Calculated properties

CuAsF4 [#65], at 8 GPa by MACE-MPA-0 (machine-learned potential) => average volume per atom 12.9 Å^3/atom
ZnSnN2 [R3m] by PBE+D3(BJ) => average volume per atom 13.7 Å^3/atom
scandium tin silicide ScSn3Si4 [#221], (001) in-plane biaxial strain of +0.75% by GGA-PBE => average volume per atom 22.6 Å^3/atom
In2PAs [P-4m2] by PW91 => average volume per atom 28.4 Å^3/atom
tantalum niobium carbide TaNb2C3 [#71], -0.75% strain applied along the [001] axis by rev-vdW-DF2 => average volume per atom 11.2 Å^3/atom
MgY2NiAu [Cmmm] by PET-OMat-S (machine-learned potential) => average volume per atom 22.1 Å^3/atom
indium gallium nitride InGa2N3 [#156] by PET-OMAD-S (machine-learned potential) => average volume per atom 12.7 Å^3/atom
ordered YIn0.5Ga0.5S3 [#187], at 16 GPa by PET-OMAD-S (machine-learned potential) => average volume per atom 20.0 Å^3/atom
KCr11O17 [R3m] by PBE+U => average volume per atom 12.9 Å^3/atom
ordered CdS0.125Se0.5Te0.375 [#156], (0001) in-plane biaxial strain of -0.5% by GGA-PBE => average volume per atom 31.5 Å^3/atom
HfTiSe4 [I41/amd] by MACE-MPA-0+D3(BJ) (machine-learned potential) => average volume per atom 25.8 Å^3/atom
hexagonal TaSi2, +1.5% strain applied along the [1-100] axis by r²SCAN => average volume per atom 14.6 Å^3/atom; vs experiment: unstrained TaSi2 (P6422): volume = 14.47 Å³/atom (diffraction)